Calculations on the neutral point defect V_As in K3BiAs6Se12 (No. 147) (periodic cell with 44 atoms) with r2SCAN+D3(BJ) yield a computed maximum bandgap in the neighbourhood of the Fermi energy of 0.533 eV and a computed occupied-unoccupied gap of 0.533 eV.
Calculations on a (001) slab of CaSn2Te3 (No. 71) (13.4 Å thin film) with LDA yield an electron affinity of 4.7 eV.
Calculations on the (001) surface of KGaH2 (Cmcm) (13.5 Å film) with HSE06 yield a computed energy band gap of 0.4 eV.
Calculations on the neutral point defect V_Ag (12-fold site) in SrAg9Zn3 (No. 2) (periodic cell with 26 atoms) with PBEsol yield a density of states within about 0.4 eV of the Fermi energy of 0.345 states/eV per atom.
With HISS, we obtain for a (001) slab of TaPt8 (No. 139) (7.8 Å thin film) a computed energy band gap of 0.0 eV.
With HSE06, we obtain for the neutral point defect V_Te in Cs3TeO4F (No. 215) (periodic cell with 36 atoms) a computed maximum bandgap in the neighbourhood of the Fermi energy of 3.151 eV, a computed occupied-unoccupied gap of 3.151 eV, a net magnetic moment of the simulation cell (spin only) of 6 Bohr magnetons and a max. atomic spin moment ms of 1.438 Bohr magnetons.
Calculations on the neutral point defect V_Mg (14-fold site) in CaMg8Al4 (No. 12) (relative to the pure elements, supercell of 26 atoms) with PBEsol yield an E_f of 1.0 eV.
Calculations on PtNi2B (Cmcm) with r2SCAN yield a unit-cell parameter a of 2.836 angstrom, a unit-cell parameter b of 8.363 angstrom and a c-axis lattice parameter of 7.041 angstrom.
With PBEsol, we obtain for Br substituting for Se in Cu2HfS2Se (P-1) (1 in 4) a substitutional energy of 0.9 eV.
Calculations on a neutral At vacancy (7-fold site) in BaH2At (Cm) (32-atom cell) with r2SCAN yield a net magnetic moment of the simulation cell (spin only) of 1 Bohr magnetons and a max. atomic spin moment ms of 0.024 Bohr magnetons.
With r2SCAN, we obtain for Hf5VRu4 (No. 123) (remark: not the ground state; doubtful) a unit-cell parameter a of 3.222 angstrom, a c-axis lattice parameter of 16.39 angstrom, a density ρ of 13.16 g/cm³, a mean nearest-neighbour (NN) spacing of 2.796 angstrom and a minimum nearest-neighbour distance of 2.780 angstrom.
With r2SCAN, we obtain for CaAuP (P63/mmc) a volume of 21 Å³ per atom. As measured, CaAuP (P63/mmc) has a volume of 20.47 Å³/atom (diffraction).
Calculations on Ta4Se9S3 (No. 6) with OFR2 yield a computed energy band gap of 0.0 eV.
Calculations on the point defect Ga_Pb in Rb4PbBr6 (No. 167) (substituted fraction x = 1/4) with HSE06 yield a substitutional energy of 1.3 eV.
With r2SCAN, we obtain for the point defect Ga_Zn in La2Ir4ZnGe3 (No. 115) (substituted fraction x = 1/4) a unit-cell parameter a of 4.248 angstrom, a c-axis lattice parameter of 10.33 angstrom, an average nearest-neighbor distance at the 4-coordinate dopant site of 2.510 angstrom and a relative change in volume per atom of 0.110 %.
Calculations on a film, in (001) orientation, of MgIn8 (thickness of about 10 Å, with substitution of the outermost In by Ga) with GAM (remark: doubtful) yield a workfunction of 3.9 eV.